DFT results

1. α-HgS, uniaxially strained by +0.75% along [0001]: HSE06+D3(BJ) calculated band gap 2.27 eV; vs expt.: unstrained HgS (P3121): band gap = 2.0 eV (red form)
2. Au4Mg2S5Se3 (P1): DFT (PBEsol) volume 19.9 Å³/atom
3. AlAs4In4P (Imm2), uniaxially strained by +1% along [100]: r2SCAN meta-GGA lowest optical phonon at the zone centre (negative if imaginary) 47.45 cm⁻¹
4. AuGaTe2 (I-42d), +2.4% uniaxial strain along [110]: MACE-MPA-0 (machine-learned potential) lowest optical phonon at the zone centre (negative if imaginary) 23.94 cm⁻¹
5. SnSi5 (I-4m2), +3% uniaxial strain along [001], other dimensions held: GFN1-xTB (tight binding) energy relative to the unstrained cell 7.689 meV/atom, uniaxial stress, positive in tension 3.437 GPa
6. Al3GaP2AsSb (Pmm2): DFT (PBEsol) (remark: doubtful) mean electronic relative permittivity 10.54, long-wavelength refractive index (mean over directions) 3.247
7. scandium titanium oxide Sc2TiO5 (Cmc2_1): r2SCAN meta-GGA (remark: without LO-TO splitting) top optical phonon 927 cm-1
8. thorium oxide ThO2 (Fm-3m), uniaxially strained by -1.5% along [111]: DFT (PBEsol) volume 14.3 Å³/atom; vs expt.: unstrained ThO2 (Fm-3m): volume = 14.57 Å³/atom (diffraction)
9. NaPtPS4 (I4/mcm), at 0.5 GPa: B1WC calculated band gap 2.52 eV
10. Mg3Zn3S2Se4 (Cm): DFT (PBEsol) energy of formation -0.98 eV/atom
11. OsGaIn intermetallic (I4mm): r2SCAN meta-GGA density 12.65 g/cm³, mean distance to the nearest neighbour 2.679 Å, lattice constant a 3.286 Å, lattice constant c 9.114 Å, mean distance from the In site to its 10 nearest neighbours 2.874 Å
12. Pt2CuAl intermetallic (P4/mmm): HSE12 volume 13.7 Å³/atom
13. MnO3Si (Pmma), lattice fixed to that of CuSiO3: B1WC calculated band gap 2.30 eV
14. lead tin sulfide PbSnS2 (R-3m), +1% biaxial strain parallel to (0001): MS1 volume 26.0 Å³/atom
15. indium aluminum gallium oxide InAlGa2O6 (Cm): DFT (PBEsol) hole mass (harmonic mean over directions) 2.849 m_e, shear modulus (Hill average) 65.33 GPa, Young's modulus (Hill average) 172.1 GPa, highest zone-centre vibration of the computed cell 728.2 cm⁻¹, energy of mixing from InAl3O6 and InGa3O6 in the Cm structure -0.144 meV/atom, Poisson's ratio (Hill average) 0.317
16. GaAl3As3Sb (P3m1): EV93 calculated smallest direct gap 0.540 eV